1. AgInSTe (space group #24): PBEsol+D3(BJ) formation energy -0.3 eV atom⁻¹
2. Pb2Hg4Se3S3 (space group P1): GGA-PBEsol (remark: doubtful: it relaxed to a cell whose proportions differ from the given one's by over 8%) m_e* 0.41 m0
3. Mg2Cd2TeS3 (space group #8): HSE cell volume per atom 26 A^3/atom
4. InFeVBr6 (space group #149): r²SCAN (remark: not the ground state; doubtful: the run may have ended in a false, metastable or unconverged electronic or spin state) mean density of states in a window of roughly ±0.2 eV centred on E_F 0.741 states/eV per atom, spin polarisation of the electronic states near the Fermi level 17.35 %, largest local spin magnetic moment μ_spin 3.739 μ_B
5. MgPd2Ga (space group #123): BLYP (remark: doubtful: it includes the strain energy of another functional's geometry) formation energy -0.6 eV atom⁻¹
6. Ta2Nb4C3 (space group P-3m1): r²SCAN mean density of states in a window of roughly ±0.2 eV centred on E_F 0.249 states/eV per atom
7. ZrMoCN (space group #174): MACE-MPA-0 (machine-learned potential) second-order elastic constant C44 83.69 GPa, isotropic Poisson ratio (VRH) 0.375, longitudinal sound velocity v_l (polycrystalline) 6.463 km s⁻¹, S-wave velocity of the polycrystalline material 2.886 km s⁻¹, Debye temperature from elastic wave velocities 424.2 K
8. Ru6Ge2Si (space group #174): GGA-PBEsol K_0 246 GPa
9. LaAsO3 (space group #160): DFT-LDA (remark: doubtful) reciprocal of the direction-averaged inverse hole effective mass 3.611 m0
10. HfYB4 (space group #47): r²SCAN mass density 7.846 g/cm3, average nearest-neighbor distance 2.075 angstrom, a-axis lattice constant 3.205 angstrom, b lattice parameter 3.652 angstrom, unit-cell parameter c 5.617 angstrom, mean distance between the yttrium site and the 12 closest atoms 2.636 angstrom
11. GaAl2N2P (space group #8): r²SCAN shortest Ga nearest-neighbour distance 1.991 angstrom, longest Ga–neighbour distance in the first coordination sphere 2.020 angstrom
12. In4AlP5 (space group Imm2), on the lattice of In4AlAs5: B3LYP calculated bandgap energy 1.3 eV [experiment: Al0.2In0.8P (P63mc): band gap = 1.8 eV (nanostructure, 300 K, broad cathodoluminescence peak assigned to the shell)]
13. SrCa2Sb2 (space group #164): GLLB-SC calculated bandgap energy 2.5 eV
14. Ca3STe2 (space group #139): PET-MAD-S 1.6 (machine-learned potential) lowest zone-centre optic mode frequency (negative when imaginary) 55.33 cm⁻¹
15. GeH3Cl (space group #36), under 6 GPa pressure: HISS calculated lowest direct band-gap energy E_dir 6.581 eV
16. Hf3Se2 (space group #139): HSE06+D3(BJ) formation energy -1.1 eV atom⁻¹
17. CaBi2S4 (space group #166): DFT-LDA (remark: without LO-TO splitting) highest phonon wavenumber at q = 0 (without LO–TO splitting) 278 cm⁻¹
18. AlRhF6 (space group R-3), -3% uniaxial strain along [1-100]: r²SCAN total (electronic + ionic) dielectric constant 5
19. Be2SSe (space group #115), biaxially strained by +2% in the (100) plane: r²SCAN strain energy 7.597 meV per atom, average in-plane stress (tensile positive) 3.837 GPa
20. Pd6AgAu3Sn2 (space group Cm): AM05 (remark: doubtful: it includes the strain energy of another functional's geometry) formation energy referenced to the Cmmm phases of Pd3Ag2Sn and Pd3Au2Sn -3.625 meV per atom
21. Mo2Ru3Al (space group #65), with the lattice vectors of Nb2Ru3Al: r²SCAN average nearest-neighbor distance 2.633 angstrom, mean distance between the molybdenum site and the 14 closest atoms 2.879 angstrom
22. VP (space group #109): GGA-PBEsol cell volume per atom 13 A^3/atom [experiment: VP (P63/mmc): volume = 13.62 Å³/atom (diffraction)]
23. melonite (NiTe2): rVV10 mean density of states in a window of roughly ±0.2 eV centred on E_F 0.589 states/eV per atom, average electron speed at the Fermi level 5.407 10⁵ m/s
24. Ta5V2 (space group R-3m): GGA-PBEsol cell volume per atom 16 A^3/atom
25. MgSbAs (space group Pna21): r²SCAN (remark: doubtful) total (electronic + ionic) dielectric constant 11
26. MgCd2Hg2Te5 (space group #160): GGA-PBEsol cell volume per atom 34 A^3/atom
27. Sc6Ir3Cu2Ag (space group Immm): r²SCAN mean density of states in a window of roughly ±0.4 eV centred on E_F 0.558 states/eV per atom, Γ-point frequency of the computational cell's topmost phonon branch 282.8 cm⁻¹, formation energy referenced to the Fm-3m phases of Sc2IrCu and Sc2IrAg 1.556 meV per atom
28. Mn7S3Te4 (space group #44): r²SCAN (remark: not the ground state) largest local spin magnetic moment μ_spin 4.604 μ_B
29. LaAuGa6 (space group P4/mmm), -1% biaxial strain in the (100) plane: HSE (remark: without LO-TO splitting) highest phonon wavenumber at q = 0 (without LO–TO splitting) 262 cm⁻¹
30. TiGeO4 (space group I-4m2), -1.2% biaxial strain in the (110) plane: HSE cell volume per atom 11 A^3/atom
31. NaScO2 (space group #166), under 12 GPa pressure: SevenNet-0 (machine-learned potential) (remark: doubtful: it relaxed to a cell whose proportions differ from the given one's by over 8%) lowest zone-centre optic mode frequency (negative when imaginary) -281.2 cm⁻¹
32. NbMn (space group Pm-3m): r²SCAN cell volume per atom 14 A^3/atom